Computed values

Calculations on alpha-GeTe [R3m] (no spin) with r2SCAN+rVV10 yield a formation energy per atom of -0.04 eV/atom. When GeTe (R3m) is measured, the formation enthalpy is -49.6 kJ/mol, or -0.257 eV per atom (at 298 K). With DFT-HSE06, we obtain for AgAl5S8 [F-43m] a computed bandgap of 2.39 eV. Calculations on TiVO4 [P2/c] with r2SCAN+U yield a formation energy per atom of -2.85 eV/atom. With DFT-r2SCAN, we obtain for a (110) slab of Li₄NpO₅ [I4/m, #87] an ionization potential of 5.02 eV. Calculations on a (331) slab of ZrW₂ [Fd3̄m, #227] with DFT-r2SCAN yield an E_surf of 3.26 J/m². Calculations on AgMg2AlS4 [Pmn21] with DFT-HSE06 yield a computed bandgap of 3.83 eV. With DFT-r2SCAN, we obtain for TiRh2Cu [P4/mmm] a current spin polarisation (positive for majority spin) of 0.00 %, a smallest principal value of the plasma frequency tensor of 3.26 eV, a free-carrier plasma frequency along the direction where it is highest of 4.33 eV, a ρλ product of 10.0 10⁻¹⁶ Ω m², a ρλ along the best axis of 8.4 10⁻¹⁶ Ω m² and a resistivity–mean free path product along the least favorable axis of 16.0 10⁻¹⁶ Ω m². Calculations on TbIrGa₃ [Pm3̄m, #221] with DFT-r2SCAN yield a theoretical density of 10.70 g/cm3, an energy relative to the most stable decomposition products of 38 meV atom⁻¹ and a DOS at the Fermi level of 0.39 per eV per atom. Calculations on Ba₃FeSbO₇ [Cmcm, #63] (element: O, face: (1 0 0)) with r2SCAN+U yield a surface oxygen vacancy formation energy of 1.76 eV. Calculations on TlF [Pbcm] with DFT-HSE06 yield a computed bandgap of 3.58 eV. With DFT-r2SCAN, we obtain for VW₄Mo₄ [Fmmm, #69] a theoretical density of 13.94 g/cm3, an energy relative to the most stable decomposition products of 6 meV atom⁻¹, a cohesive energy Ec of 6.61 eV/atom and a DOS at the Fermi level of 0.39 per eV per atom. Calculations on Mg₂MnWO₆ [P1̄, #2] with DFT-r2SCAN yield a largest atomic magnetic moment of 4.04 Bohr magnetons, a magnetization of 0.00 T and an energy of the lowest non-ferromagnetic order relative to the ferromagnetic state of -7 meV per magnetic atom.